DFT results

DFT (LDA) predicts that CrB-type TaB has a volume of 10.9 Å³/atom. Experimentally, it has a volume of 11.21 Å³/atom (diffraction).

PET-OMat-S (machine-learned potential) predicts that trigonal SrSi₂ (strontium silicide) [P3̄m1] has a volume of 23.6 Å³/atom. Measurements on SrSi2 (P4332) find a volume of 23.04 Å³/atom (diffraction).

DFT-PBE gives TiCuAl [I4mm] a volume of 14.6 Å³/atom.

DFT-PBEsol gives antifluorite Mg2Sn [Fm-3m] (+2% biaxial strain in the (001) plane) a volume of 26.2 Å³/atom. In the lab, unstrained Mg2Sn (Fm-3m) shows a volume of 25.80 Å³/atom (diffraction).

DFT-r2SCAN gives hexagonal ZnPt intermetallic [P6̄m2] a volume of 14.5 Å³/atom. Measurements on ZnPt (P4/mmm) find a volume of 14.40 Å³/atom (diffraction).

DFT-PBEsol gives Ga2AlN3 [P3m1] (+2% biaxial strain in the (0001) plane) a volume of 11.4 Å³/atom.

r2SCAN+rVV10 predicts that Nowotny–Juza LiZnAs (at 16 GPa) has a volume of 14.3 Å³/atom.

PBEsol+D3 predicts that 2H-SnS₂ has a volume of 21.7 Å³/atom.

DFT-PBEsol predicts that monoclinic NiCu₂Al intermetallic [P2/m] has a volume of 11.7 Å³/atom.

PBE+SOC predicts that cubic SrNa intermetallic [Pm3̄m] has a volume of 44.3 Å³/atom.

Tersoff (force field) predicts that 2H-Si₀.₅Ge₀.₅ ((0001)-plane biaxial strain: +3.6%) has a volume of 22.5 Å³/atom.

DFT (LDA) predicts that tetragonal Li₂AlGaTe₄ (lithium aluminum gallium telluride) [I4̄] has a volume of 28.4 Å³/atom.

DFT-PBEsol gives MgAl [Fd-3m] a volume of 19.0 Å³/atom.

MEAM (force field) gives rock-salt NbC [Fm-3m] (+0.75% uniaxial strain along [001]) a volume of 11.9 Å³/atom. Experiment gives unstrained NbC (Fm-3m) a volume of 11.16 Å³/atom (diffraction).

PBEsol+D3(BJ) gives hexagonal ZnS ((0001)-plane biaxial strain: +1%) a volume of 19.0 Å³/atom. Experimentally, unstrained ZnS (P63mc) has a volume of 19.81 Å³/atom (diffraction).

SevenNet-l3i5 (machine-learned potential) gives fluorite CeO₂ ((001)-plane biaxial strain: -0.75%) a volume of 13.5 Å³/atom. Experimentally, unstrained CeO2 (Fm-3m) has a volume of 13.19 Å³/atom (295 K, diffraction).

PET-OMAD-S (machine-learned potential) gives tetragonal InGaSb₂N₄ [I4̄] a volume of 15.8 Å³/atom.

DFT-PBEsol gives tetragonal CuIr intermetallic [P4/mmm] a volume of 12.9 Å³/atom.

PET-OMAD-S (machine-learned potential) gives tetragonal CaPbSe₂ (calcium lead selenide) [P4/mmm] a volume of 27.1 Å³/atom.

DFT (LDA) predicts that tetragonal ordered ZnTe₀.₅S₀.₅ [P4̄m2] has a volume of 22.4 Å³/atom.

DFT-PBE predicts that α-GeTe [R3m] (-3% biaxial strain in the (0001) plane) has a volume of 27.4 Å³/atom. Experimentally, unstrained GeTe (Fm-3m) has a volume of 27.27 Å³/atom (diffraction).

PET-MAD-S 1.6 (machine-learned potential) predicts that gray antimony (Sb) (at 2 GPa) has a volume of 30.0 Å³/atom. Experiment gives Sb (R-3m) at ambient pressure a volume of 29.99 Å³/atom (78 K, diffraction).

PET-OMAD-S+D3(BJ) (machine-learned potential) predicts that tetragonal ordered Cd₀.₅Zn₀.₅S [P4̄m2] ((001)-plane biaxial strain: -2.4%) has a volume of 20.9 Å³/atom.

AM05 gives W5Nb3 [R32] a volume of 16.5 Å³/atom.

DFT (LDA) predicts that orthorhombic BaSn intermetallic [Cmcm] has a volume of 36.9 Å³/atom. When it is measured, the volume is 38.53 Å³/atom (diffraction).

DFT-PBEsol predicts that ScGaAl2N4 [P4mm] has a volume of 9.4 Å³/atom.

PET-OMAD-S (machine-learned potential) predicts that trigonal ZrGeC₂ [P3m1] has a volume of 14.1 Å³/atom.

DFT-PBEsol predicts that InAl2P2As [I-4m2] (-1.5% biaxial strain in the (001) plane) has a volume of 22.5 Å³/atom.

DFT-PBEsol gives zinc-blende GaAs [F4̄3m] ((001)-plane biaxial strain: -1.5%) a volume of 22.3 Å³/atom. As measured, unstrained GaAs (F-43m) has a volume of 22.59 Å³/atom (diffraction).

DFT (LDA) gives zinc-blende GaSb a volume of 27.8 Å³/atom.

SevenNet-0 (machine-learned potential) gives rock-salt CaSe a volume of 26.5 Å³/atom.

DFT-PBEsol gives tetragonal HfVB₂ (hafnium vanadium boride) [P4/mmm] a volume of 11.6 Å³/atom.